Calculated properties

According to SevenNet-l3i5 (machine-learned potential), Ag3As2O8Sc in C2/m has an atomic volume of 14.2 A^3/atom. At the HISS level, Sr4CaZn intermetallic in P4/mmm shows a density of states N(E) averaged over approximately EF ± 0.4 eV of 0.901 states/eV per atom. At the MACE-MPA-0 (machine-learned potential) level, the (10-10) surface of Bi2SbTe in R-3m (8.0 Å film) shows a surface energy γ of 0.24 J/m2. At the MS-B86bl level, the V_Te⁰ defect (3-fold site) in indium bismuth telluride (InBi2Te4) in R-3m (28-atom host supercell, chemical potentials taken from the elemental phases) (remark: doubtful: it includes the strain energy of another functional's geometry) shows an E_form of 1.00 eV. According to DFT-PBEsol, AuCsSe2Te in C2/c has a vt (polycrystal) of 1.122 km/s and an elastic Debye temperature θD of 117.7 K. At the DFT (LDA) level, a two-dimensional structure of cobalt rhenium oxide (CoRe2O8) in P-3m1 (2-layer) shows a density of states N(E) averaged over approximately EF ± 0.2 eV of 0.483 states/eV per atom, a DOS spin polarization near EF of -100 % and a maximum spin magnetic moment on a single atom of 2.493 μ_B. At the HSE06+D3 level, a sheet of SnGeS2Se2 in Cm (4 layers) shows an average nearest-neighbor distance of 2.492 angstrom, a thickness d from the bottommost to the topmost atom of 21.57 angstrom and an avg. interlayer spacing of 6.201 angstrom. At the DFT (LDA) level, Bi substituting for Sn (6-fold site) in SrSn2Te3 in Pmc21 (1 in 8) (remark: doubtful: the moment doesn't fit the electron count, so bands are partly filled on this k-mesh) shows a M_tot per cell of 0.665 μ_B and a maximum spin magnetic moment on a single atom of 0.141 μ_B. At the DFT (LDA) level, the F_O defect (4-fold site) in MoN2Na4O2 in P-1 (on 1 of 8 sublattice sites) (remark: doubtful: it includes the strain energy of another functional's geometry) shows an energy of substitution of 0.58 eV. According to DFT-r2SCAN, Ca2Zn3Ga4Sn intermetallic in P-4m2 has a cell parameter a of 4.227 angstrom and a c of 11.18 angstrom. At the DFT-PBEsol level, Mo substituting for Ta in Ta4V3Rh in P4/mmm (1 in 16) shows a density of states N(E) averaged over approximately EF ± 0.4 eV of 1.030 states/eV per atom. According to DFT-PBEsol, the (110) surface of CaSnO3 in Cmcm (6.0 Å film) has a surface energy γ of 1.30 J/m2. According to AM05, tantalum molybdenum carbide (Ta2Mo2C3) in C2/m (remark: doubtful: it includes the strain energy of another functional's geometry) has a ΔEf of -0.46 eV atom⁻¹. According to TM, a neutral Te vacancy in Na2SiTeO6 in R3 (40-atom cell) has a M_tot per cell of 6 μ_B and a maximum spin magnetic moment on a single atom of 0.675 μ_B. At the MACE-MPA-0 (machine-learned potential) level, RhIn2 intermetallic in I4/mcm (remark: without LO-TO splitting) shows a top zone-centre optical mode of 190 cm^-1. According to DFT-HSE06, a (10-10) slab of TiPd2In intermetallic in P63/mmc (film 3.8 angstroms in thickness) has a density of states N(E) averaged over approximately EF ± 0.2 eV of 0.775 states/eV per atom. According to r2SCAN+rVV10, the Ga_Ta defect in M-type O4TaY (on 1 of 4 sublattice sites) has a M_tot per cell of 2 μ_B and a maximum spin magnetic moment on a single atom of 0.622 μ_B. At the MACE-MPA-0 (machine-learned potential) level, a (11-20) slab of manganese palladium sulfide (MnPdS2) in R-3m (film 6.2 angstroms in thickness) shows a surface energy γ of 0.65 J/m2. According to DFT-r2SCAN, a (100) slab of NbCu2 intermetallic in I4/mmm (film 8.1 angstroms in thickness) has an electron work function of 4.27 eV. At the DFT-HSE06 level, the (010) surface of CaLaCuTe3 in P21/m (6.4 Å film) shows a theoretical minimum direct energy gap of 1.102 eV. At the r2SCAN+SOC level, the I_S defect in vanadium sulfide (V5S4) in I4/m (on 1 of 12 sublattice sites) shows a density of states N(E) averaged over approximately EF ± 0.4 eV of 0.648 states/eV per atom. According to B3PW91, AsIn6NP4 in R3 has a theoretical bandgap energy of 0.83 eV. According to DFT-r2SCAN, a (001) slab of Pt6Pd5Ga intermetallic in Immm (film 11.7 angstroms in thickness) has a surface energy γ of 1.86 J/m2. According to r2SCAN+SOC, the Se_Te defect in cobalt gold telluride (Co2AuTe4) in I41/amd (on 1 of 16 sublattice sites) (remark: doubtful: it includes the strain energy of another functional's geometry) has an energy of substitution of -0.07 eV. According to DFT-HSE06, the Mo_Ta defect in A15 AuTa3 (on 1 of 24 sublattice sites) has an energy of substitution of 0.11 eV. At the DFT-r2SCAN level, β-Mg2P2O7 in C2/m shows an atomic volume of 10.6 A^3/atom. Measurements on it find a volume of 10.69 Å³/atom (diffraction). At the DFT-r2SCAN level, lanthanum nickel tin phosphide (LaNi2SnP) in P4/nmm shows a cell parameter a of 4.305 angstrom, a c of 9.762 angstrom, a density ρ of 7.452 g/cm³, an average nearest-neighbor distance of 2.554 angstrom and a smallest interatomic separation of 2.315 angstrom. According to PET-MAD-S 1.6 (machine-learned potential), Ba2Ag6In intermetallic in P-3m1 has a ΔEf of -0.20 eV atom⁻¹. According to DFT-HSE06, a (110) slab of Nb2W2Mo intermetallic in Fmm2 (film 7.8 angstroms in thickness) has a density of states N(E) averaged over approximately EF ± 0.2 eV of 0.658 states/eV per atom. At the DFT-HSE06 level, the V_Rb⁰ defect in ferroelectric H2O4PRb in Fdd2 (32-atom host supercell, chemical potentials taken from the elemental phases) (remark: doubtful: it includes the strain energy of another functional's geometry) shows an E_form of 6.07 eV. At the MACE-MPA-0 (machine-learned potential) level, a neutral Sn-on-I antisite in Cs2SnCl2I2 in I4/mmm (35-atom cell, from the pure elements) shows an E_form of 3.84 eV. According to DFT-r2SCAN, a neutral Pt interstitial in La3PtSi3 in P-1 (28-atom cell) has a density of states N(E) averaged over approximately EF ± 0.4 eV of 0.608 states/eV per atom.